Computed values

formula  symmetry  case  method  remark  result  measured
MgHgTe2  I-42d  -  r2SCAN+rVV10  -  modulus of rigidity 13 GPa; Young's modulus 35 GPa  -
tetragonal Ba3Dy2O6  I4/mmm  -  r2SCAN  -  single-particle level of the hole polaron measured from the VBM 1.38 eV; self-trapping energy for holes 0.448 eV  -
CdCl2-type nickel dioxide  -  -  r2SCAN+U, of the electrons alone, at long wavelengths  -  optical anisotropy Δn 1.601; RI 2.976  -
CaGeSe2  Pm  -  r2SCAN+rVV10  no self-trapped carrier was found  self-trapping energy for holes 0.00 eV  -
W8Cr  R-3  -  r2SCAN  -  net magnetic moment μ 0.00 μB/atom  -
monoclinic Zn8SbO5(BO3)2(OH)3  C2  -  G0W0@r2SCAN  -  offset of the lowest direct bandgap above the fundamental bandgap in one-shot GW before excitonic corrections 0.00 eV  -
LiNdSn2O6  Pmc21  -  HSE06  4f levels left out  calculated band gap 4.06 eV  -
L12 TiPt3  Pm-3m  (111) surface  r2SCAN  on (111), O next to Ti, H to Pt and Ti  r2SCAN activation energy for dissociation of adsorbed H2O 0.49 eV; energy of the H2O dissociation transition state with the r2SCAN functional -0.456 eV  -
monoclinic Sc4CN  P2/m  -  r2SCAN  -  ΔEf -0.99 eV atom⁻¹  -
CsCl-type TiCo  -  -  r2SCAN  -  ΔEf -0.41 eV atom⁻¹  formation enthalpy = -82.6 kJ/mol (298 K, direct synthesis calorimetry)
tetragonal SrTe3O8  P42/m  -  HSE06+D3  -  net magnetic moment μ 0.00 μB/atom  -
Ti4NiAg  P4/mmm  no spin  r2SCAN  -  volumetric mass density 6.28 g/cm^3; cohesive energy 4.54 eV atom⁻¹; DOS at EF 0.689 per eV per atom  -
cubic Ta3Cr3N  Fd-3m  compare: mixture  RPBE  -  volume calculated with the RPBE functional 13.63 A^3/atom; RPBE enthalpy of formation ΔHf at 0 K -0.398 eV atom⁻¹; maximum atomic moment m_max at the RPBE level 0.33 μ_B  -
tetragonal AgCuHgSnSe4  I-4  (1 0 3) surface  r2SCAN  -  surface energy σ 0.35 J/m^2  -
PdSeO3  C2/m  gap: HSE06, wavelength: 589, thickness: 500  r2SCAN+rVV10 with independent particles and HSE06's gap, at 589 nm  -  refractive index n at 589 nm (below the direct band gap) 2.27; refractive-index anisotropy Δn at 589 nm (when below the direct energy gap) 0.347  -
Sc5Cu2  C2/c  (100) surface  r2SCAN  -  surface energy σ 1.45 J/m^2  -
trigonal Nd2O3 (neodymium oxide)  P-3m1  start: r²SCAN  GW (G0W0@r2SCAN)  4f levels left out  calculated band gap 5.79 eV  band gap = 4.4 eV (optical measurement)
orthorhombic Mo2RuB2  Pnnm  -  r2SCAN  -  modulus of rigidity 167 GPa; Young's modulus 426 GPa  -
tetragonal MgNbPt2  P4/mmm  -  r2SCAN  -  mean atomic volume 15.8 A^3/atom  -
cubic Sc2Rh6P  Fm-3m  H in an interstitial position (H(i))  r2SCAN  -  binding energy for single-H insertion 0.12 eV; volume occupied by a single inserted H atom 2.1 Å3; change in total magnetic moment of the cell on adding one H atom 0.00 μ_B  -
Hf2Zr3In3  Immm  -  r2SCAN  -  bulk modulus B0 105 GPa  -
tetragonal AgGaO2 (silver gallium oxide)  I-42d  -  r2SCAN  -  calculated band gap 0.45 eV  AgGaO2 (R-3m): optical gap = 2.4 eV (powder, optical onset)
pyroxene LiGe2VO6  -  -  r2SCAN+U  -  net magnetic moment μ 0.00 μB/atom  -
tetragonal CoIn3  P42/mnm  (0 0 1) surface, NSP calculation  RPBE  -  surface energy σ 0.58 J/m^2  -